Calculated properties

| Formula | Symmetry | Functional | V/N [Å³ per atom] | experiment |
|---|---|---|---|---|
| Tb5Ni2In | P212121 | r²SCAN | 24.7 | - |
| rhombohedral B₂SeS | R3m | rev-vdW-DF2 | 14.9 | - |
| orthorhombic IrPrGe₂ | Immm | r²SCAN | 20.1 | - |
| CdGa2Se2S2 | R-3m | HSE06+D3 | 22.7 | - |
| Ti3Rh9Pt6H2 | C222 | r²SCAN | 13.3 | - |
| monoclinic Bi₂Ba₂O₅ | C2/c | r2SCAN+rVV10 | 19.7 | - |
| Na3BaLaO4 | Cm | r²SCAN | 17.4 | - |
| tetragonal NaKO | P4/nmm | HSE06+D3 | 15.1 | - |
| orthorhombic SnPt₂Sb | Pmma | r²SCAN | 20.6 | - |
| cubic PaTh₃ | Pm3̄m | PBE | 30.1 | - |
| orthorhombic CuLi₃Te₂ | Ibam | r²SCAN | 21.6 | - |
| tetragonal NiK₂H₄ | I4/mmm | r²SCAN | 17.2 | - |
| rhombohedral GdHBr | R3̄m | r2SCAN+rVV10 | 20.8 | - |
| Ba2ThC6 | Cmmm | r2SCAN+rVV10 | 20.1 | - |
| PrCuGa3 | I4mm | r²SCAN | 18.6 | volume = 18.58 Å³/atom (293 K, diffraction) |
| tetragonal ThPS | P4/nmm | r²SCAN | 21.6 | - |